DFT results

orthorhombic MgPt3O6 in Cmmm, orthorhombic by r2SCAN+U -> calculated energy gap 0.54 eV
tetragonal CsNa2BP2 in I4/mmm, tetragonal by an optimally tuned hybrid with spin-orbit coupling -> calculated energy gap 3.31 eV
Ca3UO6 in P21/c by DFT-r2SCAN -> calculated energy gap 2.40 eV
hexagonal LiBaP in P63/mmc, hexagonal by r2SCAN+rVV10 -> calculated energy gap 1.32 eV
tetragonal Rb4OBr2 in I4/mmm, tetragonal by GW (G0W0@HSE06) -> calculated energy gap 2.98 eV
orthorhombic LaTe2S in Cmcm, orthorhombic by optB86b-vdW -> calculated energy gap 0.00 eV
orthorhombic Li2PdO2 in Immm, orthorhombic by DFT-HSE06 -> calculated energy gap 3.25 eV
orthorhombic Li2SiTeO6 in Pnn2, orthorhombic by DFT-HSE06 -> calculated energy gap 4.88 eV
monoclinic SrGe(AsO4)2 in C2/m, monoclinic by DFT-HSE06 -> calculated energy gap 4.99 eV
tetragonal Cs2BaI4 in I-42d, tetragonal by DFT-HSE06 -> calculated energy gap 4.72 eV
K2CaSnTe4 in I-42m, start: r²SCAN by GW (G0W0@r2SCAN) -> calculated energy gap 2.28 eV
orthorhombic IrPS in Pca21, orthorhombic by DFT-HSE06 -> calculated energy gap 2.55 eV
monoclinic LaTiNbO6 in C2, monoclinic by DFT-HSE06 -> calculated energy gap 4.92 eV
monoclinic CoRuBr6 in C2, monoclinic by r2SCAN+U -> calculated energy gap 0.10 eV
LiAsO2 in P21/c by DFT-HSE06 -> calculated energy gap 5.10 eV
orthorhombic bismuth telluride chloride in Amm2, orthorhombic by DFT-HSE06 -> calculated energy gap 0.48 eV; vs experimental value: BiTeCl (polar hexagonal layered, P63mc): band gap 0.7 eV (optical spectroscopy)
monoclinic Cs6Ti2S9 in Pm, monoclinic by r2SCAN+rVV10 -> calculated energy gap 1.20 eV
monoclinic LiNiFeO3 in C2/m, monoclinic by r2SCAN+U -> calculated energy gap 1.80 eV
tetragonal Gd2IrIn8 in P4/mmm, tetragonal by DFT-r2SCAN -> calculated energy gap 0.00 eV
cubic Mn6ZnGaC2 in Fm-3m, cubic by DFT-PBE -> calculated energy gap 0.00 eV
orthorhombic TaTcTe4 in Pmmn, orthorhombic by r2SCAN+rVV10 -> calculated energy gap 0.42 eV
monoclinic AlHSiO4 in P2/m, monoclinic by DFT-PBE -> calculated energy gap 5.16 eV
orthorhombic tin(II) chloride fluoride in Pnma, orthorhombic by DFT-HSE06 -> calculated energy gap 4.26 eV
tetragonal KIrPtSb2 in P4/nmm, tetragonal by DFT-r2SCAN -> calculated energy gap 0.00 eV